First-principles data

Q: What does SOGGA11 give for an aluminum atom occupying a silicon lattice site in Cu2SiSSe2 (Cmc21, #36) (1 in 6)?
A: The substitution energy is -1.6 eV.

Q: What does HSE06 give for a TaIrSi(001) slab (Pnma, #62) (3.6 Å film)?
A: The work function is 4.2 eV.

Task: estimate the r2SCAN result for a hafnium atom occupying a rhodium lattice site in RhPd2 (I4/mmm, #139) (1 in 9).
Answer: density of states within about 0.4 eV of the Fermi level 1.014 states/eV per atom, spin polarisation near the Fermi level -26.04 %, net spin moment of the cell 14.95 μB and largest spin moment on one atom 1.227 μB

Q: What does MACE-MPA-0 (machine-learned potential) give for Ti3VRh4 (I4/mmm, #139)?
A: The elastic Debye temperature is 343.4 K.

Q: What does r2SCAN give for a KBiSeTe(11-20) slab (R3m, #160) (10.9 Å film)?
A: The surface energy is 0.4 J/m2.

Task: estimate the LDA result for a KScO2(11-20) slab (P63/mmc, #194) (6.4 Å film).
Answer: ionization energy 3.8 eV

Q: What does HSE06 give for the (100) surface of SrAu2ZnSn (I-4m2) (4.4 Å film)?
A: The density of states within about 0.2 eV of the Fermi level is 0.602 states/eV per atom.

Q: What does TM give for a tin atom occupying a titanium lattice site in Ti2C (I41/amd, #141) (1 in 16)?
A: The density of states within about 0.4 eV of the Fermi level is 0.556 states/eV per atom.

Q: What does rev-vdW-DF2 give for V2MoAu (P4/mmm)?
A: The density of states within about 0.4 eV of the Fermi level is 1.116 states/eV per atom.

Task: estimate the r2SCAN result for an oxygen atom occupying a nitrogen lattice site in YWN3 (R3c, #161) (1 in 24).
Answer: lattice constant a 5.581 Å, lattice constant c 13.75 Å, mean distance from the doped site to its nearest neighbour 2.104 Å and change in volume per atom -0.040 %

Q: What does PBE0-1/3 give for As substituting for O (site 1 of 5) in BaMgTe2O7 (Ama2) (1 in 28)?
A: The calculated widest gap near the Fermi level is 3.150 eV, the calculated gap between filled and empty levels is 3.150 eV, the net spin moment of the cell is 1 μB and the largest spin moment on one atom is 0.506 μB.

Task: estimate the r2SCAN result for a LiMoOsAl(110) slab (F-43m, #216) (8.5 Å film).
Answer: surface energy 2.4 J/m2

Q: What does HSE12 give for In5AlN5As (P3m1, #156) (remark: doubtful: the k-points may have missed a band edge, or a crossing of bands)?
A: The calculated widest gap near the Fermi level is 0.241 eV and the calculated gap between filled and empty levels is 0.241 eV.

Task: estimate the PET-OMAD-S (machine-learned potential) result for SrY4Se5 (R-3m).
Answer: formation energy -1.9 eV/atom

Q: What does HSE06+D3(BJ) give for MgSn7O8 (Amm2, #38)?
A: The calculated smallest direct gap is 2.455 eV and the hole mass (harmonic mean over directions) is 2.881 m_e.

Q: What does MS1 give for W substituting for Ta in MgTiTa (P4/nmm) (1 in 8) (remark: doubtful: it includes the strain energy of another functional's geometry)?
A: The substitution energy is -0.1 eV.

Q: What does PET-MAD-S 1.6 (machine-learned potential) give for the (11-20) surface of ZnO (R3m) (6.4 Å film)?
A: The surface energy is 1.2 J/m2.

Q: What does r2SCAN+rVV10 give for a Na2PdH6(111) slab (Fm-3m, #225) (4.2 Å film)?
A: The surface energy is 0.3 J/m2.

Q: What does HSE06 give for a Sc3BiTe2(001) slab (Immm, #71) (12.4 Å film) (remark: doubtful: it includes the strain energy of another functional's geometry)?
A: The surface energy is 0.7 J/m2.

Q: What does PET-MAD-S 1.6 (machine-learned potential) give for TiTaMoAl (P4mm, #99)?
A: The formation energy is -0.3 eV/atom.

Q: What does r2SCAN give for a thin (010)-oriented layer of Nb3WMo2 (about 8 Å thick ({100} on the underlying tetragonal axes), with Cu for the outermost Mo)?
A: The work function is 3.7 eV.

Q: What does HSE06 give for a zirconium atom occupying a barium lattice site (6-fold site) in palmierite-type Ba3V2O8 (16.7% Zr) (remark: doubtful: the cells may differ in a second way, such as a distortion that only some of them made, so their differences needn't come from the stated change)?
A: The calculated widest gap near the Fermi level is 2.736 eV and the calculated gap between filled and empty levels is 2.736 eV.
As measured, undoped Ba3V2O8 (R-3m) has a band gap of 3.8 eV (powder, diffuse reflectance).

Task: estimate the PBEsol result for a WCo4Al(10-10) slab (P-3m1, #164) (8.0 Å film).
Answer: surface energy 2.7 J/m2

Task: estimate the PBEsol result for Sb substituting for S in RhSnS (P-1) (1 in 12).
Answer: substitution energy 1.2 eV